Computed values

We ran PBEsol on Li2MgSiS4 [I-42m] and found that its volume is 20 Å³ per atom.
We ran HSE06 on Nb4Co3 [P6/mmm] and found that its volume is 14 Å³ per atom.
When Ag2Au2La [I4/mmm] is calculated with optB88-vdW, the volume is 23 Å³ per atom.
When B1 KBr is calculated with SCAN, the volume is 36 Å³ per atom. In experiments on KBr (Fm-3m), the volume is 35.94 Å³/atom (diffraction).
When BiInRbCsI6 [F-43m] is calculated with LDA, the volume is 45 Å³ per atom.
We ran rVV10 on VNbS5 [P2_1/m] and found that its volume is 19 Å³ per atom.
We ran r2SCAN on Cd2Zn5HgS2Te6 [Amm2] and found that its volume is 28 Å³ per atom.
We ran HSE06 on Ag2NaPS4 [I-42m] and found that its volume is 23 Å³ per atom.
When Ga3AlZn2Se8 [R-3m] is calculated with r2SCAN, the volume is 22 Å³ per atom.
When ZnAg2F5 [Cmcm] is calculated with r2SCAN, the volume is 15 Å³ per atom.
When Ga2ZnAu2 [P-3m1] is calculated with PBEsol, the volume is 18 Å³ per atom.
We ran rMS-RPBEl on PtPdSi2 [Pmn2_1] and found that its volume is 15 Å³ per atom.
We ran r2SCAN+D3(BJ)-ATM on Ag2RhMg3 [P-3m1] and found that its volume is 16 Å³ per atom.
When ZnSc3N [R-3c] is calculated with PBEsol, the volume is 16 Å³ per atom.
We ran PBEsol on Ga7Al3 [C2/m] and found that its volume is 17 Å³ per atom.
We ran r2SCAN on SnNiPtSc [F-43m] and found that its volume is 16 Å³ per atom.
We ran TM on WLuN3 [R3c] and found that its volume is 12 Å³ per atom.
When BaCaFeN2 [C2/m] is calculated with r2SCAN (remark: not the ground state), the volume is 20 Å³ per atom.
We ran r2SCAN on In2Ag4MgCa [C2/m] and found that its volume is 20 Å³ per atom.
We ran BEEF-vdW on RuZr4 [P-1] and found that its volume is 21 Å³ per atom.
We ran PET-OMat-S (machine-learned potential) on Pu4Bi3Sb [Pm-3m] and found that its volume is 33 Å³ per atom.
When Sn7Ni4Sr4Si [Cm] is calculated with PBEsol, the volume is 23 Å³ per atom.
When Al3Ti5 [Fmmm] is calculated with MACE-MPA-0 (machine-learned potential), the volume is 17 Å³ per atom.
When BaW2O6 [C2/m] is calculated with r2SCAN, the volume is 15 Å³ per atom.